Simulation summary

zinc-blende indium phosphide (F4̄3m) by r²SCAN → bulk modulus B 68 GPa; vs measured: bulk modulus 71.1 GPa (zincblende, ultrasonic)
beta-PbO (Pbcm) by optB86b-vdW → volume per atom 19.5 Å^3/atom; vs measured: volume 19.30 Å³/atom (diffraction)
Al₂Te₂Se (Imm2) by HSEsol → theoretical E_g^dir 2.60 eV, theoretical band gap with SOC 2.49 eV, D_calc 4.39 g cm⁻³, decomposition energy (negative if stable) 26 meV per atom
Na2MgHg3 (P63/mmc) by r²SCAN → theoretical energy band gap 0.00 eV
TlBiXeO2 (Cmcm) by r2SCAN+rVV10 → volume per atom 28.4 Å^3/atom
thallium bismuth fluoride TlBiF₆ (Amm2) by r²SCAN → formation energy per atom -2.27 eV atom⁻¹
double perovskite lanthanum cobalt manganite (P2₁/c), transition: Curie by r2SCAN+U fit to orders, Monte Carlo → T_C from J_ij fitted to energies of spin configurations 269 K; vs measured: Curie temperature 225 K (roughly)
K2MnV2O7 (C2/m) by r2SCAN+U → D_calc 3.05 g cm⁻³
Lu-Ni-Al compound LuNiAl₄ (Cmcm) by PBE → D_calc 5.60 g cm⁻³, decomposition energy (negative if stable) -1 meV per atom, cohesive energy per atom 4.29 eV atom⁻¹, N(E_F) 0.32 per eV per atom
Ti₅Si₂C₃ MAX phase by r²SCAN → bulk modulus B 185 GPa
(SOCl₂)₂(Cl₂) (P2/c) by r2SCAN+D4 → formation energy per atom -0.57 eV atom⁻¹
cesium dysprosium magnesium sulfide CsDyMg₂S₄ (R3̄m) by HSE06 (remark: 4f levels left out) → theoretical energy band gap 2.69 eV